Simulation summary

| formula | symmetry | functional | remark | calculated band gap [eV] | experiment |
|---|---|---|---|---|---|
| CeB2O4Br | #2 | r2SCAN+U | - | 1.95 | - |
| CsHo3Te5 | #62 | DFT-HSE06 | 4f levels left out | 1.36 | - |
| Hf2RuPdBi2 | #122 | DFT-r2SCAN | - | 0.34 | - |
| Sr2LaPd2 | #127 | DFT-r2SCAN | - | 0.00 | - |
| C13H15NO5 | #2 | r2SCAN+rVV10 | - | 2.68 | - |
| sulvanite-type Cu3TaSe4 | - | DFT-HSE06 | - | 2.47 | band gap 2.36 eV (powder, optical measurement) |
| CePd2Si2 | #139 | DFT-HSE06 | - | 0.00 | band gap 0 eV (a metal, no gap) |
| KAsP2O8 | R-3 | DFT-r2SCAN | - | 4.25 | - |
| LaPd2Zn2 | C2/m | DFT-r2SCAN | - | 0.00 | - |
| Cs3Rb2KI6 | #12 | DFT-HSE06 | - | 4.93 | - |
| Ca2InCl5 | #63 | DFT-HSE06 | - | 4.39 | - |
| C18H15Br2NO2 | #7 | DFT-HSE06 | - | 3.05 | - |
| Y12Ni6Pb | #204 | DFT-r2SCAN | - | 0.00 | - |
| AgCd3(CO3)4 | #5 | DFT-HSE06 | - | 0.08 | - |
| Sc3Ru3GaGe2 | #189 | DFT-r2SCAN | - | 0.00 | - |
| Na2YPuO6 | #146 | DFT-HSE06 | - | 3.28 | - |
| Pb2(Se2)(SeH)2 | #1 | DFT-HSE06 | - | 1.37 | - |
| Ca3CoNb2O9 | #14 | DFT-HSE06 | - | 3.68 | - |
| Li2SrCu2As2 | #166 | DFT-HSE06 | - | 0.00 | - |
| BeSe | #164 | DFT-HSE06 | - | 3.79 | BeSe (adamantine, F-43m): band gap 4.3 eV (300 K) |
| BaAg2NpBr8 | #2 | DFT-HSE06 | - | 1.95 | - |
| Tl2PtAs2S6 | P-3 | DFT-HSE06 | - | 1.51 | - |
| Ca2InSbAs | #11 | r2SCAN+rVV10 | - | 0.00 | - |
| Rb2RaCd2O4 | C2/m | DFT-HSE06 | - | 2.49 | - |
| K2TiF6 | P63mc | DFT-HSE06 | - | 7.21 | - |
| K3U2HfS6 | #12 | DFT-HSE06 | - | 0.00 | - |
| SOD-ZnO | - | DFT-HSE06 | - | 2.70 | ZnO (phase not stated): band gap 3.37 eV (intrinsic ZnO) |
| InNpSnCl6 | #163 | DFT-HSE06 | - | 3.46 | - |
| HfCrRuGa | #216 | DFT-HSE06 | - | 0.21 | - |
| LiMgVO4 | #63 | DFT-HSE06 | - | 5.06 | band gap 3.43 eV (powder, UV-Vis diffuse reflectance) |
| Ti6Ni7Al16 | #225 | DFT-r2SCAN | - | 0.00 | - |
| LiUBr6 | #15 | DFT-HSE06 | - | 2.94 | - |